Task: estimate the DFT (r2SCAN) result for Cu4 Ga1 La1 (Cmmm, #65).
Answer: mean atomic volume 16 Å³/atom

Task: estimate the DFT (r2SCAN) result for Gd (Fm-3m).
Answer: mean atomic volume 33 Å³/atom
In experiments on Gd (P63/mmc), the volume is 33.10 Å³/atom (diffraction).

Q: What does r²SCAN+rVV10 give for Hg1 Mg2 Te3 (Cc, #9)?
A: The mean atomic volume is 34 Å³/atom.

Task: estimate the SCAN result for As14 Ba3 (P21/c, #14).
Answer: mean atomic volume 29 Å³/atom
As measured, As14 Ba3 (P21/c) has a volume of 27.58 Å³/atom (diffraction).

Task: estimate the DFT (r2SCAN) result for Al2 Fe3 Ga1 (P4/mmm, #123).
Answer: mean atomic volume 13 Å³/atom

Task: estimate the DFT (r2SCAN) result for HgAu2SiSe2S2 (C2).
Answer: mean atomic volume 24 Å³/atom

Q: What does DFT (r2SCAN) give for Al3 Ca2 Si1 (P6/mmm, #191)?
A: The mean atomic volume is 24 Å³/atom.

Q: What does DFT (r2SCAN) give for Cl4 Rb2 Sr1 (Pbam, #55)?
A: The mean atomic volume is 34 Å³/atom.

Q: What does DFT (r2SCAN) give for Co7 Ti1 (P-6m2, #187)?
A: The mean atomic volume is 11 Å³/atom.

Task: estimate the r²SCAN+rVV10 result for Al1 C1 N1 Si1 (P3m1, #156).
Answer: mean atomic volume 10 Å³/atom

Task: estimate the hybrid DFT (HSE06) result for Ra3La(CN2)2F5 (Cm).
Answer: mean atomic volume 18 Å³/atom

Q: What does r²SCAN+rVV10 give for Ba1 Bi1 In2 (Cmcm, #63)?
A: The mean atomic volume is 34 Å³/atom.

Task: estimate the r²SCAN+U result for Ni1 O4 V1 (C2/m, #12).
Answer: mean atomic volume 11 Å³/atom

Q: What does DFT (r2SCAN) give for C1 Cl1 La2 (R-3m, #166)?
A: The mean atomic volume is 24 Å³/atom.
Measurements on it find a volume of 23.54 Å³/atom (diffraction).

Task: estimate the DFT (r2SCAN) result for LiGeBO4 (I-4).
Answer: mean atomic volume 10 Å³/atom
In the lab, LiGeBO4 (I-4) shows a volume of 9.99 Å³/atom (diffraction).

Task: estimate the DFT (r2SCAN) result for Ag2 Br2 Hg1 Te1 (Cmc21, #36).
Answer: mean atomic volume 31 Å³/atom

Q: What does DFT (r2SCAN) give for FeIr10B3 (Fm-3m)?
A: The mean atomic volume is 13 Å³/atom.

Task: estimate the r²SCAN+rVV10 result for I3 La3 P1 (I4132, #214).
Answer: mean atomic volume 35 Å³/atom
As measured, it has a volume of 34.27 Å³/atom (diffraction).

Task: estimate the r²SCAN+rVV10 result for alpha-BaZn2As2.
Answer: mean atomic volume 23 Å³/atom
In experiments on BaZn2As2 (Pnma), the volume is 23.19 Å³/atom (diffraction).

Q: What does DFT (r2SCAN) give for Mn4N3 (I4/mmm)?
A: The mean atomic volume is 10 Å³/atom.

Task: estimate the DFT (r2SCAN) result for Mn2 Zr1 (P63/mmc, #194).
Answer: mean atomic volume 17 Å³/atom

Task: estimate the DFT (r2SCAN) result for rock-salt SnS (Fm-3m, #225).
Answer: mean atomic volume 25 Å³/atom
Experimentally, it has a volume of 24.39 Å³/atom (diffraction).

Q: What does hybrid DFT (HSE06) give for Gd3 O6 Y1 (R-3, #148)?
A: The mean atomic volume is 16 Å³/atom.

Q: What does PBE0 give for Al2 O7 Si2 (C2/c, #15)?
A: The mean atomic volume is 11 Å³/atom.

Task: estimate the DFT (r2SCAN) result for Sc3MgC4 (Immm).
Answer: mean atomic volume 14 Å³/atom

Q: What does r²SCAN+rVV10 give for As1 Te5 (P-3m1, #164)?
A: The mean atomic volume is 30 Å³/atom.

Q: What does DFT (r2SCAN) give for sulvanite Cu3NbS4 (P-43m)?
A: The mean atomic volume is 21 Å³/atom.
In the lab, it shows a volume of 20.80 Å³/atom (294 K, diffraction).

Q: What does r²SCAN+U give for Cu3MgV4O14 (P1)?
A: The mean atomic volume is 13 Å³/atom.

Q: What does DFT (r2SCAN) give for L10 CuAu?
A: The mean atomic volume is 15 Å³/atom.
Experimentally, it has a volume of 14.39 Å³/atom (diffraction).

Q: What does DFT (r2SCAN) give for B1 Fe4 Th1 (P6/mmm, #191)?
A: The mean atomic volume is 14 Å³/atom.

Task: estimate the DFT (r2SCAN) result for La2Fe2Co15 (R-3m).
Answer: mean atomic volume 13 Å³/atom

Task: estimate the DFT (r2SCAN) result for B1 Fe1 Si1 (Pnnm, #58).
Answer: mean atomic volume 11 Å³/atom